BaS3Sn [P2_1/c] by r2SCAN+rVV10 -> bulk modulus 28 GPa
MnN [F-43m] by r2SCAN+rVV10 -> bulk modulus 161 GPa [observed: MnN (I4/mmm): bulk modulus = 173 GPa (powder, X-ray diffraction in a diamond anvil cell)]
Mg3WO6 [P21/c] by r2SCAN -> bulk modulus 155 GPa
Cu3GeTe4 [I-42m] by r2SCAN+rVV10 -> bulk modulus 61 GPa
CrSi2-type Ge2Ta by r2SCAN -> bulk modulus 164 GPa
O3Sr2Y [Immm] by r2SCAN -> bulk modulus 110 GPa
TaNbO4 [C2/m] by r2SCAN -> bulk modulus 188 GPa
Mg2O3Sc [Immm] by r2SCAN -> bulk modulus 163 GPa
Co2Hf3Zn3 [Cmcm] by r2SCAN -> bulk modulus 131 GPa
Fe3Ge [Pm-3m] by r2SCAN -> bulk modulus 170 GPa
HP3-S2Si by r2SCAN -> bulk modulus 30 GPa
Ge2LaPt [Immm] by r2SCAN -> bulk modulus 111 GPa
C4NbTi3 [Pm-3m] by r2SCAN -> bulk modulus 278 GPa
HfSe4Ta [P3m1] by r2SCAN+rVV10 -> bulk modulus 40 GPa
GaLa3O6 [Cmc2_1] by r2SCAN -> bulk modulus 124 GPa
MoN3Y [C2/c] by r2SCAN -> bulk modulus 60 GPa
Sc5GeTe4 [R-3m] by r2SCAN+rVV10 -> bulk modulus 71 GPa
Cd2Ge2AsP3 [C2] by r2SCAN -> bulk modulus 70 GPa
Cd4TeS3 [I-42m] by r2SCAN -> bulk modulus 54 GPa
C4Nb3Ti [Pm-3m] by r2SCAN -> bulk modulus 302 GPa
HgGa4Sb4Te [R3m] by r2SCAN+rVV10 -> bulk modulus 53 GPa
In5S6Tl [P2_1/m] by r2SCAN -> bulk modulus 37 GPa
NiOsY [Imma] by r2SCAN -> bulk modulus 168 GPa
Na [Im-3m] by r2SCAN -> bulk modulus 8 GPa [observed: bulk modulus = 6.967 GPa (bcc, 298 K, annealed)]